Task: estimate the r²SCAN+rVV10 result for CuCrP2S6 [P21/c].
Answer: formation energy -0.51 eV/atom

Task: estimate the HSE result for a neutral O vacancy in K2ZrSi3O9 [P63/m] (O-rich).
Answer: formation energy 5.69 eV

Task: estimate the HSE result for LiTmTe2 (lithium thulium telluride) [No. 164] (remark: 4f levels left out).
Answer: calculated band gap 1.61 eV

Task: estimate the r²SCAN+U result for Nd3FeO6 [Cmc21].
Answer: bulk modulus 136 GPa

Q: What does the study of a defect (r²SCAN, against HSE06's band edges) give for substitutional Pt on the In site (Pt_{In}) in InAlP2 (indium aluminum phosphide) [No. 115]?
A: The defect's formation energy in mid-gap, under the growth that favours it is 2.77 eV.

Q: What does r²SCAN give for CoNi2B (cobalt nickel boride) [No. 62]?
A: The largest atomic moment is 1.51 μB, the magnetisation is 0.61 T, the size of the spin polarisation at Fermi level is 38 % and the lead of parallel spins over the best other order is 14 meV per magnetic atom.

Task: estimate the r²SCAN result for Ca3Nb3B12F [P-62m] (no spin).
Answer: formation energy -0.66 eV/atom

Q: What does r²SCAN give for the (1 0 3) face of BaAl3Si (barium aluminum silicide) [No. 107]?
A: The surface energy is 0.67 J/m2.

Task: estimate the r²SCAN+U result for La2NiTiO6 (lanthanum nickel titanium oxide) [No. 14].
Answer: largest atomic moment 1.69 μB, magnetisation 0.00 T and lead of parallel spins over the best other order -6 meV per magnetic atom
As measured, it has an ordered moment of 2.05 μB (for Ni, 1.5 K, neutron powder diffraction).

Q: What does r²SCAN give for SrZnF4 (strontium zinc fluoride) [No. 88]?
A: The shear modulus is 20 GPa and the Young's modulus is 54 GPa.

Q: What does r²SCAN give for c-O2Zr?
A: The electronic permittivity by r2SCAN is 5.32.
In the lab, O2Zr (Fm-3m) shows an electronic permittivity of 4.8 (cubic).

Task: estimate the r²SCAN+rVV10 result for Bi7RhBr8 (bismuth rhodium bromide) [No. 14].
Answer: volume 32.4 Å³/atom

Task: estimate the r²SCAN result for La5Cu6 [Cmmm] (remark: the magnetic order is undecided).
Answer: largest atomic moment 0.10 μB, magnetisation 0.04 T and size of the spin polarisation at Fermi level 1 %

Task: estimate the r²SCAN result for the (0 0 1) face of AlMoO3 (aluminum molybdenum oxide) [No. 11].
Answer: surface energy 0.48 J/m2

Q: What does r²SCAN give for CeOS2Sn [No. 129]?
A: The shear modulus is 32 GPa and the Young's modulus is 83 GPa.

Task: estimate the r²SCANh result for Pb16MnTi15O48 (lead manganese titanium oxide) [No. 225] (remark: the magnetic order is undecided).
Answer: magnetic moment 0.04 μB/atom

Q: What does HSE give for O3SiV [No. 15]?
A: The formation energy is -2.75 eV/atom.

Q: What does HSEsol give for Be16SeTe31Zn16 [No. 44]?
A: The calculated band gap is 2.43 eV.

Task: estimate the PBEsol, at the ground state's structure result for YAlO3 [Pnma].
Answer: estimated depth of Ce³⁺'s 5d level below the conduction band 0.65 eV

Q: What does r²SCAN give for intermetallic GdHg2 [No. 191] (remark: the magnetic order is undecided)?
A: The largest atomic moment is 7.33 μB, the magnetisation is 0.00 T, the size of the spin polarisation at Fermi level is 0.00 % and the lead of parallel spins over the best other order is -3 meV per magnetic atom.

Task: estimate the HSE result for In2O3 (indium oxide) [No. 62].
Answer: calculated least direct gap 1.84 eV
Measurements on In2O3 (bixbyite, Ia-3) find a band gap of 2.9 eV (direct).

Task: estimate the r²SCAN result for Pd8B (palladium boride) [No. 225].
Answer: volume 14.3 Å³/atom

Task: estimate the r²SCAN result for LaV3O9 (lanthanum vanadium oxide) [No. 11].
Answer: depth of the self-trapped electron's level 1.34 eV and electron self-trapping energy 0.50 eV

Task: estimate the r²SCAN result for Co3Si (cobalt silicide) [No. 194].
Answer: bulk modulus 217 GPa

Task: estimate the r²SCAN result for a neutral Sn vacancy in YRu4Sn6 [I-42m] (Sn-rich).
Answer: formation energy 2.99 eV

Q: What does r²SCAN+U give for Fe2GeO5 [P-1]?
A: The energy of the cheapest swap of two unlike atoms is 0.61 eV.

Task: estimate the r²SCAN result for Hf4ZrN4 (hafnium zirconium nitride) [No. 12].
Answer: shear modulus 119 GPa and Young's modulus 305 GPa

Task: estimate the r²SCAN+rVV10, averaged at 300 K result for ZnHfN2 (zinc hafnium nitride) [No. 156].
Answer: mean hole mass 0.58 mₑ

Task: estimate the r²SCAN result for a He interstitial (He_{i}) in V8C7 (vanadium carbide) [No. 212].
Answer: binding energy of one added He atom -2.92 eV, volume that one added He atom takes up 5.9 Å³ and change of the cell's net moment with one He atom added 0.00 μB

Task: estimate the evGW0 result for In2Se2SrTe2 [No. 66].
Answer: calculated band gap 2.66 eV

Task: estimate the GGA-PBEsol result for Y3ZnN (yttrium zinc nitride) [No. 221].
Answer: calculated band gap 0.00 eV

Task: estimate the SCAN result for rhombohedral Bi2Se3.
Answer: magnetic moment 0.00 μB/atom